## Sr2Ti3O8 in C2/m, In on Ti's site
the study of a defect (r2SCAN, against HSE06's band edges) results
defect's formation energy in mid-gap, under the growth that favours it: 0.99 eV

## PtNiO2 (11-20) surface in R-3m, no. 166
r2SCAN meta-GGA results
work function: 4.73 eV

## AgK2As in Cmcm, no. 63
r2SCAN+rVV10 results
density: 3.74 g/cm³
energy above competing phases: -40 meV/atom
cohesive energy: 2.51 eV/atom

## CdAg2SiS4 in I-42m, no. 121, Cu_{Ag}
the study of a defect (r2SCAN, against HSE06's band edges, with one trapped carrier's self-interaction removed) results
defect's formation energy in mid-gap, under the growth that favours it: 0.16 eV

## FeB-type TiSi in Pnma
r2SCAN+rVV10 results
bulk modulus: 158 GPa

## MgBa2F6 in I4/mmm, no. 139
a hybrid's calculation of manganese's light (HSE06 ΔSCF on r2SCAN+U's structure, scaled to measurement) results
energy of Mn²⁺'s emission: 1.984 eV

## Na2Al2O7B2 in P-31c, no. 163
r2SCAN meta-GGA results
energy of formation: -2.77 eV/atom

## Zn15Mg2Sm2 (0001) surface in R-3m, no. 166
r2SCAN meta-GGA results
adsorption energy of whole N2 in r2SCAN: -0.46 eV

## CuCdGaTe3 in Cm
r2SCAN+rVV10 results
net moment: 0.00 μB/atom

## Tb3PSe2 in Immm, no. 71
r2SCAN meta-GGA results
density: 7.77 g/cm³
energy above competing phases: 3 meV/atom
states at Fermi level: 0.35 per eV per atom

## rhombohedral Bi2Te3 in R-3m, neutral Te vacancy, Te-rich
r2SCAN+rVV10 results
defect formation energy: 1.81 eV

## scheelite-type SrMoO4 in I41/a
GLLB-SC results
computed excess of the least direct gap over the band gap in GLLB-SC: 0.00 eV

## Zr6O2N in Pnnm, no. 58
r2SCAN meta-GGA results
net moment: 0.00 μB/atom

## Zn3Mg2SeS4 in I-4m2, no. 119
DD-r2SCANH with spin-orbit coupling results
excess of the least direct gap over the band gap by DD-r2SCANH: 0.00 eV

## stannite HgCu2GeS4 in I-42m, no. 121
r2SCAN+rVV10 results
computed band gap: 0.32 eV
lab value: HgCu2GeS4 (high-temperature orthorhombic, Pmn21): band gap = 1.6 eV

## ZrHfSb in I4/mmm, no. 139
r2SCAN meta-GGA results
shear modulus: 38 GPa
Young's modulus: 104 GPa

## CaAl2Si2-type Mg2BaAs2
the study of doping limits (r2SCAN, against HSE06's band edges) results
n-type doping limit below the conduction-band bottom: -0.68 eV
p-type doping limit above the valence-band top: -0.06 eV

## Bi2O2Se in I4/mmm, no. 139
r2SCAN+D4 results
shear modulus: 31 GPa
Young's modulus: 83 GPa
lab value: Young's modulus = 59.9 GPa

## IrNiEr (121) surface in Imma, no. 74, no spin
r2SCAN meta-GGA results
work function: 3.89 eV

## RhTaGe (210) surface in Pnma, no. 62
r2SCAN meta-GGA results
surface energy: 1.99 J/m2

## Ga8Zn3Mg3 (121) surface in Immm, no. 71
r2SCAN meta-GGA results
surface energy: 0.69 J/m2

## Au2CdSn in P21/m, (011) surface
r2SCAN meta-GGA results
work function: 4.32 eV

## ZnNi2Ce in P6_3/mmc, no. 194
r2SCAN meta-GGA results
energy of formation: -0.33 eV/atom

## CdCu2GeSe2S2 in C2, no. 5
r2SCAN meta-GGA results
net moment: 0.00 μB/atom

## CaSe2O5 in Pbca
HSE06 hybrid DFT results
computed least direct gap: 5.11 eV
density: 3.70 g/cm³
energy above competing phases: -9 meV/atom

## ReAs4 in P-1, no. 2
r2SCAN meta-GGA results
density: 8.27 g/cm³
energy above competing phases: 19 meV/atom
cohesive energy: 3.86 eV/atom

## GaAuCd2Te2S2 in Cm, no. 8
r2SCAN+rVV10 results
volume: 28.9 Å³/atom

## Sc2BaO2 in I4/mmm, no. 139, temperature: 1200
PET-MAD corrected by r2SCAN+rVV10, by classical dynamics at 300 K results
linear thermal expansion at 300 K in dynamics under a potential corrected by DFT: 12.5 10⁻⁶/K

## Pd2NiF9 in P321, no. 150
r2SCAN meta-GGA results
volume: 12.8 Å³/atom

## Bi2TeS2 in R3m, no. 160
HSE06 hybrid DFT results
computed least direct gap: 1.15 eV
computed band gap with spin-orbit coupling: 0.31 eV

## InNi2La2 (110) surface in Pbam, no. 55
the study of adsorption in HSE06 (starting from r2SCAN+rVV10's structures) results
adsorption energy of O by HSE06: -1.65 eV

## Pr2NCl3 in Ibam, no. 72
r2SCAN+rVV10 results
density: 4.69 g/cm³